Simulation summary

Formula  Space group  System  Theory  Remark  Result  lab value
RbCu2VS4  Ama2  -  revPBE+D3  -  volume 21.4 Å³ per atom  volume = 22.71 Å³/atom (293 K, diffraction)
gamma-copper monobromide  -  -  vdW-DF3-opt2  -  bulk modulus 49 GPa  bulk modulus = 38.7 GPa
L21 Cu2NiSn  -  -  r²SCAN+rVV10  -  magnetic moment 0.00 μB per atom  -
Cu3N  Pm-3m  -  RPBE  -  formation energy 0.34 eV per atom  formation enthalpy = 75 kJ/mol (298 K)
terbium tetraboride  P4/mbm  -  SCAN  -  formation energy -0.64 eV per atom  -
M'-YTaO4  P2/c  on the r2SCAN structure  HSE06 hybrid DFT  -  computed band gap 5.67 eV  optical gap = 5.1 eV (at an unstated temperature, from absorption and luminescence, on a powder)
cubic zinc monosulfide  -  -  PET-MAD (a learned potential that was trained on r²SCAN), at its own relaxed structure and not DFT's  -  volume 19.6 Å³ per atom  volume = 20.51 Å³/atom (diffraction)
AlB2-type lutetium diboride  -  -  DFT (PBE)  -  lattice constant a 3.234 Å; lattice constant c 3.698 Å  a = 3.246, c = 3.704 Å (hexagonal)
cementite (triiron carbide)  Pnma  -  r²SCAN+rVV10  -  spin moment of Fe 2.44 μB  -
TaMn2  P6_3/mmc  -  RPBE  -  volume 13.6 Å³ per atom  volume = 13.26 Å³/atom (diffraction)
rock-salt calcium monoselenide  -  -  LAK  -  formation energy -2.23 eV per atom  formation enthalpy = -383.1 kJ/mol, or -1.985 eV/atom (powder, 298.15 K, aqueous solution calorimetry)
NiWO4  P2/c  on the r2SCAN+U structure  HSE06 hybrid DFT  on the structure from r²SCAN+U  electronic permittivity 4.94  -